Calculated properties

Q: What does SevenNet-l3i5 (machine-learned potential) give for InTi<sub>3</sub>O<sub>6</sub> (space group R3)?
A: The bulk modulus B<sub>0</sub> is 117 GPa.

Task: estimate the DFT-r2SCAN result for Ni2GeSi (space group Pmc21) (-0.5% biaxial strain in the (010) plane).
Answer: density of states within about 0.2 eV of the Fermi energy 0.260 states/eV per atom

Q: What does PBE+U give for LiFeGaF6 (space group P321)?
A: The atomic volume is 12 A^3/atom.

Task: estimate the DFT-PBEsol result for TiZrBa<sub>2</sub>O<sub>6</sub> (space group P4/mmm) (uniaxial [110] strain of -1.5%).
Answer: atomic volume 14 A^3/atom

Q: What does PBE0@PBE give for BiK<sub>2</sub>SbO<sub>6</sub> (space group R3)?
A: The computed VBM–CBM gap is 3.6 eV.

Task: estimate the HSE06@PBE result for SnOS (space group P213).
Answer: computed direct gap E<sub>g</sub>,dir 1.107 eV

Q: What does r²SCAN+rVV10 give for Cr<sub>2</sub>MgSe<sub>4</sub> (space group Fd-3m) (at p = 5 GPa)?
A: The largest on-site spin moment is 3.108 μB.

Q: What does GLLB-SC give for Na2PdC2 (space group P-3m1) (+1.2% biaxial strain in the (0001) plane) (remark: doubtful)?
A: The harmonic mean of the directional hole effective masses is 0.810 m0.

Q: What does PET-MAD-S 1.6 (machine-learned potential) give for ordered Ta<sub>0.25</sub>Nb<sub>0.75</sub>P (space group Pmm2) (remark: without LO-TO splitting)?
A: The highest Γ-point phonon frequency is 414 1/cm.

Q: What does DFT-PBE give for Sb (space group Im-3m)?
A: The density of states within about 0.4 eV of the Fermi energy is 0.635 states/eV per atom and the ΔE relative to Pm-3m is 165.5 meV atom⁻¹.

Q: What does DFT (LDA) give for BiPbFeSr (space group I4/mmm) (remark: not the ground state)?
A: The formation enthalpy is -0.1 eV per atom.

Task: estimate the HSE06@PBE result for ordered WS<sub>1.5</sub>Se<sub>0.5</sub> (space group P3m1).
Answer: computed direct gap E<sub>g</sub>,dir 2.020 eV

Q: What does DFT-PBE give for Al<sub>7</sub>P<sub>3</sub>As<sub>4</sub> (space group C2) (biaxial ε<sub>∥</sub> = -2%, (001) plane) (remark: doubtful)?
A: The m<sub>e</sub>* is 0.33 m0.

Q: What does PET-MAD-S 1.6 (machine-learned potential) give for alpha-WO<sub>3</sub> (space group P4/nmm)?
A: The ΔE relative to Pm-3m is -34.17 meV atom⁻¹.

In experiments on unstrained MnTe (hexagonal, P63/mmc), the density is 6 g/cm³ (298 K).
Q: What does DFT-PBEsol give for MnTe (space group Cmcm) (uniaxial [010] strain of -2%)?
A: The a is 3.919 Å, the unit cell dimension b is 7.240 Å, the c lattice constant is 5.834 Å, the calculated density is 7.324 g/cm3, the average nearest-neighbor distance is 2.735 Å and the minimum distance from Mn to its nearest neighbors is 2.735 Å.

In experiments on ReSTe (F-43m), a = 10.044 Å (296 K, diffraction).
Q: What does DFT-PBEsol give for ReSTe (space group F-43m)?
A: The a is 10.03 Å, the calculated density is 9.116 g/cm3 and the average nearest-neighbor distance is 2.483 Å.